Task: estimate the PBEsol result for rock-salt PbSe (Fm-3m).
Answer: volume 28.4 Å³ per atom
Measurements on it find a volume of 28.67 Å³/atom (298 K, diffraction).

Q: What does r²SCAN give for Al₅As₂Sb₃ (No. 119) ((001) in-plane biaxial strain of -2%)?
A: The lowest optical phonon at the zone centre (negative if imaginary) is 58.15 cm⁻¹, the mean lattice thermal conductivity at 300 K is 37.88 W/(m K), the lattice thermal conductivity across the c axis at 300 K is 43.26 W/(m K) and the mean lattice thermal conductivity at 300 K with a single isotope of each element is 38.70 W/(m K).

Q: What does r2SCAN+rVV10 give for NbMnTe₄ (No. 10) (keeping the IrMnTe₄ lattice)?
A: The theoretical band gap is 0.00 eV.

Q: What does r²SCAN give for TiAlSb (No. 129)?
A: The density is 5.595 g/cm³, the mean distance to the nearest neighbour is 2.762 Å, the lattice constant a is 3.838 Å, the lattice constant c is 7.924 Å and the mean distance from the Al site to its 8 nearest neighbours is 2.793 Å.

Task: estimate the r2SCAN+D3(BJ) result for YZnSbS (R-3m).
Answer: density 5.297 g/cm³, mean distance to the nearest neighbour 2.678 Å, lattice constant a 4.418 Å, lattice constant c 34.28 Å and mean distance from the Sb site to its 4 nearest neighbours 2.709 Å

Q: What does rVV10 give for Ge₄I₅Br₃ (No. 8) (remark: doubtful)?
A: The hole mass (harmonic mean over directions) is 1.178 m_e.

Task: estimate the HSE06 result for Hf₂TaSe₂Te₄ (No. 156) (remark: doubtful: it includes the strain energy of another functional's geometry).
Answer: formation energy -0.96 eV per atom

Q: What does MACE-MPA-0 (machine-learned potential) give for Co₂PdSn₄ (No. 166) (remark: without LO-TO splitting)?
A: The highest zone-center phonon is 200 cm⁻¹.

Task: estimate the r²SCAN result for B₂NP (No. 156) ((101̄0) in-plane biaxial strain of +3%).
Answer: lowest optical phonon at the zone centre (negative if imaginary) 294.1 cm⁻¹

Task: estimate the HSE06 result for L10 VIr ([110]–[001] shear strain: +1.8%).
Answer: density of states within about 0.2 eV of the Fermi level 0.759 states/eV per atom, mean Fermi velocity 5.903 10⁵ m/s, energy relative to the unstrained cell 2.159 meV/atom and shear stress 2.912 GPa

Q: What does LDA give for TiAuAl (No. 216)?
A: The formation energy is -0.51 eV per atom.

Q: What does WC give for HfOsIrAl (No. 216)?
A: The theoretical smallest direct gap is 0.325 eV.

Q: What does GFN1-xTB (tight binding) give for GaAlP2 (P-4m2) (at 3 GPa)?
A: The volume is 21.0 Å³ per atom.

Q: What does BEEF-vdW give for V2TaNbC4 (Pmmm)?
A: The density of states within about 0.2 eV of the Fermi level is 0.530 states/eV per atom.

Task: estimate the r²SCAN result for RhPd₂Sn (No. 123).
Answer: formation energy -0.36 eV per atom

Q: What does LDA give for B1 GaN (-3% biaxial strain parallel to (111), zero out-of-plane strain) (remark: doubtful: the pseudopotential, basis or grid may have caused an error; without LO-TO splitting)?
A: The highest zone-center phonon is 402 cm⁻¹.
Experimentally, unstrained GaN (F-43m) has a highest zone-centre phonon of 552 cm⁻¹.